Calculated properties

| Formula | Space group | System | Functional | Remark | Result | experiment |
|---|---|---|---|---|---|---|
| monoclinic ZrTiS3Se | Cm, monoclinic | - | rev-vdW-DF2 | - | ΔH_f -1.49 eV atom⁻¹ | - |
| cubic intermetallic LiLuNiPb | F-43m, cubic | +1% equibiaxial strain in (001) | DFT (PBEsol) | - | hole effective mass (harmonic mean over directions) 0.235 m_e; elastic strain energy 1.610 meV/atom; average of the two in-plane principal stresses (tension taken as positive) 1.504 GPa | - |
| monoclinic BaSrAs2O6 | Cm, monoclinic | - | DFT (LDA) | - | effective mass of electrons 0.37 m_e | - |
| Nb2NiPt | P2/m | -0.75% biaxial strain in the (001) plane | DFT (r2SCAN) | - | lattice parameter a 4.889 angstrom; cell parameter along the b axis 2.739 angstrom; c 9.018 angstrom; D_calc 12.09 g/cc; mean nearest-neighbour distance 2.664 angstrom; shortest Nb–neighbor distance in the first coordination shell 2.626 angstrom | - |
| orthorhombic intermetallic Rh5Cu2 | Immm, orthorhombic | -1.2% [001] uniaxial strain | r²SCAN+D3(BJ)-ATM | doubtful: the average over energy may be far from the value at the Fermi level itself, and can even change the other way | N(E) within ~0.2 eV of E_F 1.256 states/eV per atom | - |
| Mg4SSe2Te | I-42m | - | DFT (PBEsol) | - | calculated min. direct gap 2.372 eV | - |
| ZrTiV3Ir | R3m | - | r²SCAN+rVV10 | - | mean atomic volume 15.6 A^3/atom | - |
| trigonal vanadium zirconium platinum sulfide VZrPtS6 | P3m1, trigonal | with the lattice vectors of HfZrPtS6 | N12 | - | magnetization M 0.12 μ_B/atom | - |
| triclinic intermetallic Rh4Ir6NiRu | P-1, triclinic | - | PET-OMat-S (machine-learned potential) | - | ΔH_f 0.00 eV atom⁻¹ | - |
| Ag6Si | P4/mmm | - | PET-OMat-S (machine-learned potential) | - | Hill shear modulus 22.21 GPa; VRH-averaged elastic modulus E 60.99 GPa; c11 99.03 GPa; c12 66.27 GPa; c13 72.11 GPa; c33 102.3 GPa | - |
| tetragonal lanthanum yttrium indium oxide La2Y2In2O | I4/mmm, tetragonal | - | optB86b-vdW | - | N(E) within ~0.2 eV of E_F 0.681 states/eV per atom | - |
| AlB2-type chromium diboride | - | - | DFT (PBEsol) | - | magnetization M 0.21 μ_B/atom | - |
| MgHf3N4 | Pm-3m | - | DFT (PBEsol) | - | ΔH_f -1.76 eV atom⁻¹ | - |
| orthorhombic intermetallic Fe4Mn3Ni | Pmmm, orthorhombic | - | PET-OMat-S (machine-learned potential) | - | Hill shear modulus 53.93 GPa; VRH-averaged elastic modulus E 145.6 GPa; Hill-averaged Poisson ratio 0.350; speed of sound (longitudinal, polycrystalline) 5.313 km s⁻¹; polycrystalline shear wave velocity 2.552 km s⁻¹; Debye temperature from elastic constants 381.8 K | - |
| orthorhombic PbSiGe2 | Pmm2, orthorhombic | - | DFT (r2SCAN) | - | calculated band gap 0.00 eV | - |
| tetragonal strontium silver silicide SrAg2Si2 | I4/mmm, tetragonal | -1% equibiaxial strain in (001) | PET-OMAD-S (machine-learned potential) | - | mean atomic volume 19.3 A^3/atom | unstrained SrAg2Si2 (I4/mmm): volume = 20.11 Å³/atom (diffraction) |
| hexagonal intermetallic Pd2Pb | P63/mmc, hexagonal | +2% equibiaxial strain in (0001) | DFT (PBEsol) | - | elastic strain energy 11.84 meV/atom; average of the two in-plane principal stresses (tension taken as positive) 5.157 GPa | - |
| wurtzite ZnTe | P63mc | +3% biaxial strain in the (11-20) plane | hybrid DFT (HSE06) | - | lattice parameter a 4.412 angstrom; c 7.342 angstrom; D_calc 5.311 g/cc; mean nearest-neighbour distance 2.679 angstrom; shortest Te–neighbor distance in the first coordination shell 2.679 angstrom; largest Te–ligand distance in the first coordination shell 2.724 angstrom | unstrained ZnTe (cubic, F-43m): density = 5.51 g/cm³ (298 K); unstrained ZnTe (hexagonal high-temperature form, P63mc): a = 4.31, c = 7.09 Å (high-temperature form, above 430 C) |
| orthorhombic Cu4InGaAl2S8 | Amm2, orthorhombic | - | PET-OMat-S+D3(BJ) (machine-learned potential) | - | mean atomic volume 18.8 A^3/atom | - |
| monoclinic intermetallic RhMn3Ag2 | Pm, monoclinic | - | PET-OMat-S (machine-learned potential) | doubtful | Hill shear modulus 31.01 GPa; VRH-averaged elastic modulus E 83.76 GPa; Hill-averaged Poisson ratio 0.351; speed of sound (longitudinal, polycrystalline) 3.987 km s⁻¹; polycrystalline shear wave velocity 1.912 km s⁻¹; Debye temperature from elastic constants 255.2 K | - |
| hexagonal manganese cobalt silicide Mn2Co3Si | P63/mmc, hexagonal | - | DFT (r2SCAN) | - | mean atomic volume 12.2 A^3/atom | - |
| K2CdSnI6 | R3 | - | MGGAC | - | hole effective mass (harmonic mean over directions) 0.825 m_e | - |
| orthorhombic Ca3SiO | Imma, orthorhombic | +1% [100] uniaxial strain | hybrid DFT (HSE06) | - | calculated min. direct gap 0.584 eV; elastic strain energy 0.750 meV/atom; uniaxial stress (tension positive) 1.245 GPa | unstrained Ca3SiO (Imma): band gap = 0.87 eV (powder, diffuse reflectance) |
| rhombohedral intermetallic Sc4AuAg2Al | R-3m, rhombohedral | - | DFT (PBEsol) | - | ΔH_f -0.49 eV atom⁻¹ | - |
| monoclinic AuGaSTe | Cc, monoclinic | - | hybrid DFT (HSE06) | - | polycrystalline shear wave velocity 1.424 km s⁻¹; Debye temperature from elastic constants 157.0 K | - |
| Co4Cu5Ni | P2/m | -0.8% uniaxial strain along [100] | EV93 | - | N(E) within ~0.2 eV of E_F 0.941 states/eV per atom; electron spin polarization in an energy window around E_F -64.19 %; maximum site-projected spin moment 1.767 μ_B | - |
| tetragonal tungsten cobalt silicide WCo3Si5 | I-4m2, tetragonal | biaxially strained by +1.6% in the (001) plane, cell otherwise fixed | r²SCAN+rVV10 | - | calculated band gap 0.00 eV | - |
| monoclinic strontium tin iridium oxide Sr2SnIrO6 | C2/m, monoclinic | - | DFT (r2SCAN) | - | magnetization M 0.10 μ_B/atom | - |
| V2CrFe | Fm-3m | on the lattice of V2MoFe | r²SCAN+rVV10 | doubtful | N(E) within ~0.2 eV of E_F 0.548 states/eV per atom; mean carrier speed at the Fermi energy 3.799 10⁵ m/s; electron spin polarization in an energy window around E_F 7.69 %; maximum site-projected spin moment 2.323 μ_B | - |
| orthorhombic chromium iron hydride CrFeH | Pmma, orthorhombic | - | DFT (r2SCAN) | - | ΔH_f 0.31 eV atom⁻¹ | - |
| tetragonal Ag2LiSbTe4 | I-42m, tetragonal | - | HSEsol | - | calculated band gap 0.72 eV | - |
| Mg2Ta2O7 | C2/m | -0.5% uniaxial strain along [100] | hybrid DFT (HSE06) | - | calculated band gap 5.44 eV | - |